Simulation summary

crystal & space group & system & method & remark & result & experiment \\
\hline
half-Heusler lithium zinc nitride (1 1 0) & - & 5.2 Å thick layer & PBE+D3(BJ) & - & E_vac − E_CBM 3.31 eV & - \\
SrGa2 & P6/mmm & - & PBE & - & average DOS within approximately ±0.4 eV of the Fermi level 0.426 states/eV per atom & - \\
orthorhombic PtSi & Pnma & Pd substituting for Pt, under -2% of biaxial strain in the (001) plane, 6.25% Pd & PBEsol & - & lattice parameter along the a axis 5.473 Å; unit-cell edge length b 3.535 Å; lattice parameter c 6.036 Å; average bond length at the dopant site (10 nearest neighbors) 2.640 Å; volumetric strain based on volume per atom 0.036 % & - \\
Mn9InGa2 & #189 & - & PBE & doubtful & magnetization M 0.36 μ_B/atom & - \\
KAlSeTe & #69 & - & BLYP & - & calculated largest gap near E_F 2.139 eV; calculated E_LUMO − E_HOMO 2.139 eV & - \\
ZnGeBr6 & R3 & sheet, 5 layers & PBEsol+D3 & - & cleavage energy E_cl 0.28 J/m2 & - \\
ordered In0.4Ga0.6As & #8 & - & MACE-MPA-0+D3(BJ) (machine-learned potential) & without LO-TO splitting & highest Γ-point phonon frequency 253 1/cm & In0.4Ga0.6As (alloy, F-43m): highest zone-centre phonon = 260 cm⁻¹ (far-infrared reflectivity) \\
NbW2SnS8 & #187 & neutral Sn-on-S antisite (SnS) (site 1 of 4), periodic cell with 36 atoms & rev-vdW-DF2 & - & average DOS within approximately ±0.4 eV of the Fermi level 0.366 states/eV per atom & - \\
FeB-type titanium monosilicide (0 0 1) & #62 & 9.8 Å thick layer & LDA & - & E_vac − E_F 4.32 eV & - \\
zinc-blende magnesium selenide (1 1 0) & - & 4.2 Å thick layer & PBE & - & surface energy 0.37 J/m2 & - \\
Al5B2P7 & #8 & neutral P vacancy (VP) (next to 2 B), 28-atom simulation cell, with respect to the elemental phases & PBEsol+D3(BJ) & doubtful: it includes the strain energy of another functional's geometry & E_form 4.25 eV & - \\
α-quartz silicon dioxide (0001) & - & 7.3 Å thick layer & PET-OMat-S (machine-learned potential) & - & surface energy 2.24 J/m2 & SiO2 (quartz, P3121): mean surface energy = 0.78 J/m² (powder) \\
ordered In0.6Ga0.4As (1 0 0) & #44 & 8.4 Å thick layer & WC & - & E_vac − E_CBM 3.84 eV & - \\
NiSnO2Cl2 & #25 & neutral Ni vacancy (VNi), 24-atom simulation cell, with respect to the elemental phases & rev-vdW-DF2 & - & E_form 1.58 eV & - \\
Al2PAs & Pmn21 & (100) surface, 5.9 Å film & rSCAN & - & E_vac − E_CBM 5.20 eV & - \\
Ti2SiGeN4O2 & P1 & - & MACE-MPA-0+D3(BJ) (machine-learned potential) & - & S-wave velocity of the polycrystalline material 3.183 km/s; θ_D from the mean sound velocity 429.3 K & - \\